Simulation summary

Formula, Space group, System, Functional, "Theoretical direct gap E_g,dir [eV]", expt.
SnAl2CdO6, P-3m1, -, HSE, 0.365, -
ScInCu2O4, P-3m1, -, GW (G₀W₀@PBE), 2.217, -
wurtzite cadmium oxide, P63mc, "biaxially strained by +2% in the (0001) plane, cell otherwise fixed", PBE0, 1.781, "unstrained CdO (cubic, Fm-3m): smallest direct gap = 2.27 eV"
Pb3MgO4, I4mm, "biaxial ε_∥ = +0.75%, (001) plane", HSEsol, 3.088, -
CaCu2O2, I41/amd, -, SCAN, 1.794, -
ordered Zr0.5Ti0.5I4, C2, "biaxial ε_∥ = -1.5%, (100) plane", DFT-LDA, 0.937, -
ordered Zr0.5Ti0.5O2, P-4m2, under 5 GPa, DFT-LDA, 2.422, "Zr0.5Ti0.5O2 (alloy, Pbcn) at ambient pressure: band gap = 3.65 eV (diffuse reflectance at room temperature)"
Ge2CO6, C2, under +1.5% shear between [010] and [100], WC, 3.708, -